formula & symmetry & case & functional & result & experimental value \\
\hline
O$_3$Sn$_2$ & C2/m & biaxially strained by -2% in the (001) plane & r²SCAN+D3(BJ) & longest O bond length in the first coordination shell 2.141 Å; lattice strain Δd/d$_0$ of the (001) planes 0.661 % & - \\
Ga$_7$Hf & Fm-3m & - & DFT (r2SCAN) & unit-cell parameter a 8.225 Å; crystal density 7.957 g/cc; average nearest-neighbor distance 2.908 Å & - \\
N$_4$Ti$_3$ & C2/m & - & DFT (PBEsol) & B$_0$ 225 GPa & N4Ti3 (I-43d): bulk modulus = 290 GPa (X-ray P-V equation of state in a diamond anvil cell) \\
NPdV$_2$ & R3m & - & BLYP & calculated band gap E$_g$ 0.00 eV & - \\
NbPt$_4$V$_3$ & I4/mmm & using the Co$_4$NbV$_3$ cell parameters & DFT (r2SCAN) & lowest zone-centre optic mode frequency (negative when imaginary) 123.6 cm^-1 & - \\
ordered Mg$_{0.5}$Zn$_{0.5}$O & P3m1 & biaxially strained by +2% in the (0001) plane & DFT (r2SCAN) & calculated band gap E$_g$ 2.13 eV & Mg0.5Zn0.5O (alloy): band gap = 4.5 eV (film, metastable solid solution) \\
ZrTiPt & Imma & - & PET-OMAD-S (machine-learned potential) & formation energy from the elements -0.78 eV per atom & - \\
CuO$_4$Sn$_3$ & Amm2 & using the CdSn$_3$O$_4$ cell parameters & DFT (r2SCAN) & density of states N(E) averaged over approximately E$_F$ ± 0.2 eV 0.252 states/eV per atom & - \\